DFT results

Cu3VO4 (space group No. 121)
functional: HSE06
theoretical band gap: 1.8 eV
measured: optical gap 1.17 eV (roughly, at an unstated temperature, by diffuse reflectance, on a powder)

CsAsSe3 (space group P21)
functional: HSE06
theoretical band gap: 2.1 eV

Sr4Cu2O7 (space group No. 12)
functional: TASK
theoretical band gap: 0.0 eV

La2Zn2O5 (space group No. 62)
functional: HSE06
theoretical band gap: 3.5 eV

RbLuO2 (space group No. 166)
functional: HSE06
theoretical band gap: 5.0 eV

CoCN2 (space group No. 194)
functional: HSE06
theoretical band gap: 3.2 eV

ZnInAsTe (space group No. 160)
functional: G0W0 with spin-orbit coupling
theoretical band gap: 0.9 eV

Y6WO12 (space group R-3)
functional: DD-r²SCANH with spin-orbit coupling
theoretical band gap: 5.4 eV

BaAl4S7 (space group No. 31)
functional: HSE06
theoretical band gap: 4.2 eV

NiSc7Br12 (space group No. 148)
functional: HSE06
theoretical band gap: 0.9 eV

BaW2O6 (space group No. 12)
functional: HSEsol
theoretical band gap: 2.4 eV

Mg8Al8O7N8Se (space group P1)
functional: HSE06
theoretical band gap: 4.1 eV

orthorhombic Sb2Se3 (space group Pnma)
functional: HSE06
theoretical band gap: 1.4 eV
measured: band gap 1.2 eV (orthorhombic)

LiIn2AsTe2 (space group No. 119), no spin
functional: r²SCAN
theoretical band gap: 1.0 eV

RaCoO2 (space group No. 63)
functional: r²SCAN
theoretical band gap: 0.7 eV

weberite-type Na2Te2O7
functional: HSE06
theoretical band gap: 2.7 eV

Li2ZnGeO4 (space group No. 7)
functional: HSE06
theoretical band gap: 5.1 eV

Ca16GaAl23O52 (space group No. 82)
functional: HSE06
theoretical band gap: 5.5 eV

Ca4Nb6O19 (space group No. 197)
functional: HSE06
theoretical band gap: 3.5 eV

ScMn6Si6 (space group No. 191)
functional: r²SCAN
theoretical band gap: 0.0 eV

Mg2GeO4 (space group Fd-3m)
functional: HSE06
theoretical band gap: 5.2 eV
measured: Mg2GeO4 (spinel, Fd-3m): optical gap 5.1 eV (film, spectroscopic ellipsometry)

Cu3Hg2Ga3Te8 (space group No. 81)
functional: HSE06
theoretical band gap: 0.9 eV

SrZnSiS4 (space group No. 40)
functional: HSE06
theoretical band gap: 4.1 eV

antiperovskite Ca3TlN
functional: PBEsol
theoretical band gap: 0.0 eV

Ti12Sn3SiO32 (space group No. 5)
functional: r²SCANh
theoretical band gap: 3.7 eV

BaAg2SnS4 (space group No. 23)
functional: DD-RSH-CAM with spin-orbit coupling
theoretical band gap: 1.8 eV
measured: band gap 1.77 eV (powder, UV-Vis-NIR diffuse reflectance)

AlNbBr8 (space group No. 63)
functional: an optimally tuned hybrid with spin-orbit coupling
theoretical band gap: 3.9 eV

Ga2Ge2O7 (space group No. 14)
functional: HSE06
theoretical band gap: 4.6 eV

Li2CdTiO4 (space group No. 121)
functional: HSE06
theoretical band gap: 4.5 eV

Sr23Ca8CrO32 (space group No. 123)
functional: r²SCAN0
theoretical band gap: 3.8 eV

MgZn4Te5 (space group No. 82)
functional: r²SCAN+rVV10
theoretical band gap: 2.0 eV

Ba3In2O6 (space group No. 139)
functional: G0W0 with spin-orbit coupling
theoretical band gap: 2.5 eV
measured: band gap 2.8 eV (tetragonal, powder)